elpasolite Cs₂NaYbCl₆, O incorporated on the Cl sublattice (O_Cl), on 1 of 24 sublattice sites by MS-PBEl → DOS near EF (about ±0.4 eV) 0.479 states/eV per atom
EuIn2Ir4Ge4 in I-42m by PBEsol → calculated band gap 0.00 eV [measured: band gap 0.26 eV (optical)]
CaLa₂Si₂ in P4/mbm, tetragonal, neutral La monovacancy (V_La), relative to the pure elements, supercell of 30 atoms by LDA (remark: doubtful: it includes the strain energy of another functional's geometry) → energy of formation 3.57 eV
LaSb in P4/mmm, tetragonal, (110) face, film thickness 14.6 Å by HSE06 (remark: doubtful: it includes the strain energy of another functional's geometry) → surface energy γ 0.69 J/m^2
montebrasite (LiHAlPO₅), Sn incorporated on the P sublattice (Sn_P), on 1 of 4 sublattice sites by r²SCAN → total spin magnetic moment of the cell 1 μ_B, maximum spin magnetic moment on a single atom 0.749 μ_B
O3-NaCoO2 in R-3m, (11-20) surface, 8.7 Å film by HSE06 → net spin moment 0.33 μB/atom
Sc₃Ti₂N₄ in C2/m, monoclinic by r²SCAN → V/N 11.8 Å^3/atom
Al₂Si₂O₇, (010) film, roughly 12 angstroms thick, using the ordered phase's crystallographic axes, outermost aluminum atoms replaced by scandium by HSE06 → calculated band gap 5.43 eV